Simulation summary

titanium tin sulfide TiSn2S6, two-dimensional crystal
functional: LDA
CBM depth below vacuum: 6.1 eV

intermetallic CoPt3Sn4 (space group R3m)
functional: r2SCAN
remark: doubtful: it includes the strain energy of another functional's geometry
formation energy from the elements: -0.2 eV/atom

zinc-blende GeC (space group F-43m), -2.25% biaxial strain in the (110) plane
functional: GLLB-SC
theoretical energy gap: 2.2 eV

niobium oxide Nb2O5 (space group P2/m)
functional: PBE
theoretical energy gap: 1.7 eV
experiment: band gap 3.1 eV (monoclinic, powder, diffuse reflectance spectroscopy)

ordered AlP0.5Sb0.5 (space group R3m)
functional: PBE
volume: 25 Å3/atom

ordered Sn0.5Si0.5O2 (space group P2_1/c)
functional: PBEsol
theoretical energy gap: 2.1 eV

MgGe2SnTe5 (space group P3m1)
functional: rev-vdW-DF2
crystal density: 6.001 g/cm³
mean distance to the closest neighbouring atom: 2.935 angstrom
lattice constant a: 4.258 angstrom
unit cell dimension c: 16.33 angstrom
mean Mg-site bond distance (CN = 3): 2.836 angstrom

rock-salt TiN (space group Fm-3m), -3% uniaxial strain along [001]
functional: GFN1-xTB (tight binding)
strain-induced change in total energy: 6.982 meV/atom
σ (uniaxial, tension positive): -8.707 GPa

rock-salt TiC (space group Fm-3m)
functional: r2SCAN
volume: 10 Å3/atom
experiment: volume 10.13 Å³/atom (diffraction)

barium indium tantalum oxide Ba2InTaO6 (space group P4/mmm)
functional: PBE
remark: doubtful: it includes the strain energy of another functional's geometry
formation energy from the elements: -2.6 eV/atom

L21 InAu2Lu
functional: SevenNet-l3i5 (machine-learned potential)
volume: 21 Å3/atom
experiment: volume 19.84 Å³/atom (diffraction)

SnSi2CGe2 (space group Imm2), (001) in-plane biaxial strain of -1%
functional: LDA
remark: doubtful: the k-mesh, or the interpolation on it, may be too coarse
near-Fermi-level density of states (DOS, window half-width ≈ 0.2 eV): 0.231 states/eV per atom

Na2SrV4O12 (space group P4/nbm), -3% uniaxial strain along [110]
functional: MACE-MPA-0 (machine-learned potential)
volume: 15 Å3/atom
experiment: unstrained Na2SrV4O12 (P4/nbm): volume 14.77 Å³/atom (diffraction)

MoWSe3Te, two-dimensional crystal
functional: r2SCAN
hole conductivity effective mass (directional harmonic mean): 0.558 m0

yttrium scandium aluminum nitride YSc2AlN4 (space group R3m)
functional: PBE
lowest zone-center optical phonon frequency (negative if imaginary): 116.4 1/cm

PdPtSe2S2, sheet
functional: optB88-vdW
CBM depth below vacuum: 4.3 eV

intermetallic RhCoAl2 (space group P4/mmm)
functional: PBEsol
lowest zone-center optical phonon frequency (negative if imaginary): 172.7 1/cm

titanium vanadium oxide TiVO4 (space group I-4m2), (001) in-plane biaxial strain of +2.4%
functional: PW91
magnetic moment per atom: 0.2 μB per atom

hexagonal close-packed Ru, ε_biax = -3.6% in the (11-20) plane, all other strains zero
functional: WC
near-Fermi-level density of states (DOS, window half-width ≈ 0.2 eV): 0.722 states/eV per atom
average Fermi velocity: 7.083 10⁵ m/s
strain-induced change in total energy: 105.0 meV/atom
half-trace of the in-plane stress tensor (compression negative): -38.27 GPa

strontium magnesium sulfide SrMgS2 (space group P4/mmm)
functional: PBEsol
theoretical energy gap: 1.6 eV

Sc2Ge2Te5 (space group P-3m1), (0001) in-plane biaxial strain of -1%
functional: LDA
remark: without LO-TO splitting
highest-frequency Γ mode without LO–TO splitting: 254 1/cm

intermetallic Fe8Co5Ni3 (space group P2/m)
functional: PBE
formation energy from the elements: 0.0 eV/atom

MoSSe (space group P3m1)
functional: HSE06@PBE
theoretical energy gap: 1.0 eV
experiment: MoSSe (P3m1): optical gap 1.78 eV (film, 1 layer, 0 K, photoluminescence of the neutral exciton)

lithium manganese gallium oxide Li2Mn3GaO8 (space group R-3m), at 8 gigapascals
functional: r2SCAN
near-Fermi-level density of states (DOS, window half-width ≈ 0.4 eV): 0.181 states/eV per atom
spin polarization near the Fermi level: -86.49 %
maximum site-projected spin moment: 2.539 μB